Crystal	Symmetry	Case	Method	Remark	Result	lab value
Ti$_2$ZrHfSi$_4$	Pmmm	-	PET-MAD-S 1.6 (machine-learned potential)	without LO-TO splitting	highest optical phonon frequency at Γ 360 cm-1	-
Cu$_2$Sr$_2$SiGe	Pmm2	-	PET-OMat-S (machine-learned potential)	-	V/N 23 A^3/atom	-
NiFe$_7$	C2/m	-	PBE	-	unit-cell parameter a 4.948 Å; cell parameter along the b axis 16.20 Å; c-axis lattice parameter 2.468 Å; mass density 8.004 g/cc; average nearest-neighbor distance 2.465 Å; conventional unit cell angle β 109.5 °	-
AlInTi$_4$N$_2$	P-6m2	-	PBE	-	density of states within about 0.2 eV of the Fermi energy 0.503 states/eV per atom	-
lanthanum copper oxyselenide (LaCuOSe)	P4/nmm	+1% isotropic strain within the (001) plane	PBE	-	V/N 19 A^3/atom	unstrained LaCuOSe (P4/nmm): volume 18.19 Å³/atom (diffraction)
AlPtLa$_2$Si$_2$	Imm2	-	PBE	-	unit-cell parameter a 4.253 Å; cell parameter along the b axis 4.307 Å; c-axis lattice parameter 14.91 Å; mass density 6.762 g/cc; average nearest-neighbor distance 2.709 Å	-
GaIn$_2$LuO$_6$	R3	-	MACE-MPA-0 (machine-learned potential)	-	elastic stiffness constant C$_{44}$ 65.93 GPa; isotropic Poisson ratio (VRH) 0.317; aggregate compressional wave velocity V$_P$ 5.749 km s⁻¹; polycrystalline shear wave velocity 2.979 km s⁻¹; Debye characteristic temperature from elastic data 428.4 K	-
CoPtSi	Pm	cell parameters taken from PtPdSi	r2SCAN	-	density of states within about 0.2 eV of the Fermi energy 0.294 states/eV per atom; spin polarization around the Fermi energy -48.38 %; highest spin magnetic moment among all atomic sites 1.806 μ_B	-
indium nitride (InN)	-	-	r2SCAN	-	lowest zone-center optical phonon frequency (negative if imaginary) 86.11 cm-1	-
LaMn4Al8	I4/mmm	-1.5% biaxial strain in the (001) plane	MACE-MPA-0 (machine-learned potential)	-	energy difference ΔE with respect to the unstrained lattice 5.227 meV per atom; average of the two in-plane principal stresses (tension taken as positive) -3.653 GPa	-
SnTiBa$_2$O$_6$	Pmm2	-	PBE	-	unit-cell parameter a 4.101 Å; cell parameter along the b axis 8.153 Å; c-axis lattice parameter 4.179 Å; mass density 6.383 g/cc; average nearest-neighbor distance 2.153 Å	-
Zn$_4$PtFeMn$_2$	Pmmm	[100] axis strained uniaxially by +1%	PBE	-	magnetization M 1.1 μB per atom	-
AlPbS$_2$F	P4/mmm	under +4.5% shear between [001] and [100]	PBEsol	-	theoretical smallest valence-to-conduction band gap at the same k-point 0.678 eV	-
LaNi4Cu	P-6m2	+1.5% uniaxial strain along [0001]	SCAN	-	density of states within about 0.2 eV of the Fermi energy 0.748 states/eV per atom; spin polarization around the Fermi energy -54.16 %; highest spin magnetic moment among all atomic sites 0.298 μ_B	-
Heusler Co$_2$MnSb	-	-	r2SCAN	-	V/N 13 A^3/atom	-
lithium indium telluride (LiInTe$_2$)	R3m	+2% isotropic strain within the (0001) plane	PBE	-	average of the two in-plane principal stresses (tension taken as positive) 1.082 GPa	-